Calculated properties

## UCaF6 in Amm2
r²SCAN+U results
remark: the magnetic order is undecided
maximum on-site magnetic moment: 1.65 μB
μ_0M: 0.23 T
energy gain of the FM state over the most stable alternative spin configuration: 0.0 meV per magnetic atom

## Ta5Sr3O15 in P4/mmm, compare: mixture
RPBE against the same mixture results
E_RPBE(compound) − E_RPBE(competing-phase mixture): 30 meV atom⁻¹

## NbCo2Pt in I-4m2
DFT (r2SCAN) results
net magnetization: 0.6 μB per atom

## TeSe2 in P-3m1
rev-vdW-DF2 results
mass per unit volume: 5.86 g/cm^3
DOS at the Fermi level: 0.01 per eV per atom

## wolframite-type ReMnO4
DFT (r2SCAN) results
remark: the magnetic order is undecided
maximum on-site magnetic moment: 3.99 μB
μ_0M: 0.70 T
magnitude of the spin polarisation of the Fermi-level density of states: 100 %
energy gain of the FM state over the most stable alternative spin configuration: -5 meV per magnetic atom

## VF4 in I4_1md
r²SCAN+U results
maximum on-site magnetic moment: 0.75 μB
μ_0M: 0.19 T
energy gain of the FM state over the most stable alternative spin configuration: 2 meV per magnetic atom

## Pt2HfMg in Fm-3m
DFT (r2SCAN) results
incompressibility: 171 GPa

## Y2NbReN6 in R3
DFT (r2SCAN) results
high-frequency dielectric constant ε_∞ (r2SCAN): 11.46

## CoSr2TeO6 in P2_1/c
DFT (r2SCAN) results
V/N: 13 A^3/atom

## FeBr2 in C2/m
r²SCAN+U+rVV10 results
E_f: -0.8 eV per atom
experiment: FeBr2 (P-3m1): formation enthalpy = -249.8 kJ/mol (298 K)

## Tl2TeBr6 in I4/m
r²SCAN+rVV10 results
mass per unit volume: 5.79 g/cm^3
ΔE vs. competing phases: -37 meV atom⁻¹
cohesive energy: 2.47 eV per atom

## Li8SiAs in P-3m1
DFT-PBE results
V/N: 16 A^3/atom

## (C2H2NCl3)(Cl2) in P-1
r²SCAN+D4 results
E_f: -0.2 eV per atom

## EuSO4 in I-4
r²SCAN+rVV10 results
V/N: 12 A^3/atom

## Sc2FeMnO6 in Pc
DFT (r2SCAN) results
net magnetization: 0.0 μB per atom

## Ga4AlN5 in P63mc
DFT (r2SCAN) results
calculated VBM–CBM gap: 2.7 eV
experiment: Al0.2Ga0.8N (alloy, P63mc): band gap = 3.81 eV (film, photoluminescence peak)

## MnPtF8 in Imm2
DFT-PBE results
maximum on-site magnetic moment: 2.24 μB
μ_0M: 0.00 T
energy gain of the FM state over the most stable alternative spin configuration: -2 meV per magnetic atom

## brownmillerite-type Al2Ca2O5
DFT (r2SCAN) results
net magnetization: 0.0 μB per atom

## defect chalcopyrite CdAl2S4 in I-4
hybrid DFT (HSE06) results
V/N: 23 A^3/atom
experiment: volume = 22.82 Å³/atom (diffraction)

## Sn2InCsSe6 in P1
HSEsol results
net magnetization: 0.0 μB per atom

## monoclinic beta-MoO3
DFT (r2SCAN) results
mass per unit volume: 4.39 g/cm^3
ΔE vs. competing phases: -32 meV atom⁻¹
cohesive energy: 5.61 eV per atom
experiment: MoO3 (Pnma): density = 4.7 g/cm³ (given as relative density); MoO3 (rhombic, Pnma): cohesive energy = 5.5367 eV per atom (0 K)

## Li2BeCl4 in I-42m
r²SCANh results
net magnetization: 0.0 μB per atom

## NiRb2H2 in I4/mmm
DFT (r2SCAN) results
mass per unit volume: 3.48 g/cm^3
ΔE vs. competing phases: 211 meV atom⁻¹
cohesive energy: 2.16 eV per atom

## Cs2LiFeO4 in I-4
r²SCAN+rVV10 results
E_f: -1.7 eV per atom

## MgMnO4H2 in C2/c
DFT-PBE results
E_f: -1.7 eV per atom

## MoW2Te6 in Cmcm
hybrid DFT (HSE06) results
calculated VBM–CBM gap: 1.2 eV

## PNH3I3 in Cm
optB86b-vdW results
mass per unit volume: 4.01 g/cm^3

## MoMn2O5 in I4_1/amd
r²SCAN+U+rVV10 results
V/N: 14 A^3/atom

## TiNa2As2 in Ibam
DFT-PBE results
E_f: -0.6 eV per atom

## WCl3 in Pm-3m, transition: Néel
r²SCAN+U+rVV10 fit to orders results
Curie-Weiss temperature from energy mapping: -758 K
spin-wave bandwidth (total-energy mapping method): 121 meV
magnon velocity from energy mapping: 51.8 km s⁻¹

## β-CrPO4
r²SCAN+U results
net magnetization: 0.0 μB per atom

## PbLiBr3 in Cmcm
r²SCAN+rVV10 results
calculated VBM–CBM gap: 3.6 eV